Calculations on GaGeP (space group P3m1) (+4.5% [0001]/[11-20] shear strain) with Hartree-Fock+SOC (remark: without LO-TO splitting) yield a highest zone-center phonon of 415 cm-1.
With DFT-PBEsol, we obtain for BaSrZnAg (space group F-43m) (remark: without LO-TO splitting) a highest zone-center phonon of 105 cm-1.
Calculations on Y4FeRuNi2 (space group I4/mmm) (-0.75% biaxial strain in the (110) plane) with DFT-PBEsol (remark: without LO-TO splitting) yield a highest zone-center phonon of 222 cm-1.
With DFT-r2SCAN, we obtain for Ga4Bi2AsSb (space group P3m1) (remark: without LO-TO splitting) a highest zone-center phonon of 240 cm-1.
With DFT-PBEsol, we obtain for LuScCu2O2Te2 (space group P4mm) (remark: without LO-TO splitting) a highest zone-center phonon of 515 cm-1.
With DFT-PBEsol, we obtain for Ba2NiZn (space group R3m) (remark: without LO-TO splitting) a highest zone-center phonon of 171 cm-1.
Calculations on HgIn4Sb4S (space group R3m) with SevenNet-0+D3(BJ) (machine-learned potential) (remark: without LO-TO splitting) yield a highest zone-center phonon of 279 cm-1.
Calculations on LaCo2Ga2B (space group P4/mmm) (+2.25% [100]/[001] shear strain) with DFT-r2SCAN (remark: without LO-TO splitting) yield a highest zone-center phonon of 526 cm-1.
With DFT-PBEsol, we obtain for Ga3AlP2Sb2 (space group Pmm2) (remark: without LO-TO splitting) a highest zone-center phonon of 391 cm-1.
With PET-MAD-S 1.6 (machine-learned potential), we obtain for Cd2Hg4STe5 (space group P3m1) (+1.5% strain applied along the [1-100] axis) (remark: without LO-TO splitting) a highest zone-center phonon of 256 cm-1.
With PET-OMAD-S+D3(BJ) (machine-learned potential), we obtain for PdSe2Br2Cl4 (space group P-1) (at 6 GPa) (remark: doubtful: the cells may differ in a second way, such as a distortion that only some of them made, so their differences needn't come from the stated change; without LO-TO splitting) a highest zone-center phonon of 397 cm-1.
Calculations on HfCoGe2 (space group P4/nmm) with DFT-HSE06 (remark: without LO-TO splitting) yield a highest zone-center phonon of 323 cm-1.
Calculations on Y4Sb2S3 (space group P-3m1) with rVV10 (remark: without LO-TO splitting) yield a highest zone-center phonon of 253 cm-1.
With PET-OMat-S (machine-learned potential), we obtain for GaAl3N3P (space group Amm2) (remark: without LO-TO splitting) a highest zone-center phonon of 584 cm-1.
Calculations on Cu3In (space group I4/mmm) (lattice parameters set to Cu3Al values) with DFT-HSE06 (remark: without LO-TO splitting) yield a highest zone-center phonon of 263 cm-1.
With MACE-MPA-0 (machine-learned potential), we obtain for MgYZn2Hg (space group I-4m2) (remark: without LO-TO splitting) a highest zone-center phonon of 233 cm-1.
Calculations on W2P3 (space group P-6m2) with MACE-MPA-0 (machine-learned potential) (remark: without LO-TO splitting) yield a highest zone-center phonon of 471 cm-1.
With r2SCAN+D3(BJ)-ATM, we obtain for Ba2Ta2O7 (space group Imma) (+3.6% [001]/[010] shear strain) (remark: without LO-TO splitting) a highest zone-center phonon of 871 cm-1.
Calculations on pyrite-type magnesium fluoride (at 4 GPa) with DFT-r2SCAN (remark: without LO-TO splitting) yield a highest zone-center phonon of 497 cm-1. Experiment gives MgF2 (rutile, P42/mnm) at ambient pressure a highest zone-centre phonon of 511.2 cm⁻¹ (single crystal, 300 K, Raman spectroscopy).
Calculations on Ti3V3C4Si2 (space group P3m1) with DFT-PBEsol (remark: without LO-TO splitting) yield a highest zone-center phonon of 718 cm-1.
Calculations on bismuth stannate (space group C2/m) (at 12 GPa) with DFT-PBEsol (remark: without LO-TO splitting) yield a highest zone-center phonon of 677 cm-1.
With DFT-r2SCAN, we obtain for Föppl-structure lithium peroxide (+1.5% [0001]/[11-20] shear strain) (remark: without LO-TO splitting) a highest zone-center phonon of 836 cm-1. Measurements on unstrained LiO (P63/mmc) find a highest zone-centre phonon of 790 cm⁻¹ (powder, Raman).
Calculations on CsMgAs (space group P4/nmm) with BEEF-vdW (remark: without LO-TO splitting) yield a highest zone-center phonon of 279 cm-1.
With CHGNet 0.3.0 (machine-learned potential), we obtain for rock-salt indium phosphide (-1% (110) biaxial strain) (remark: without LO-TO splitting) a highest zone-center phonon of 22 cm-1. Measurements on unstrained InP (zinc blende (B3), F-43m) find a highest zone-centre phonon of 306.9 cm⁻¹ (confocal micro-Raman).